DFT results

Experiment gives BaSi2 (P6/mmm) a = 4.39, c = 4.83 Å (diffraction). At the r2SCAN meta-GGA level, barium silicide (BaSi<sub>2</sub>) (P6/mmm) shows an a of 4.117 Å and a unit-cell parameter c of 5.127 Å.
At the r2SCAN meta-GGA level, Hf4NiSi (I422) shows an a of 6.416 Å and a unit-cell parameter c of 5.318 Å.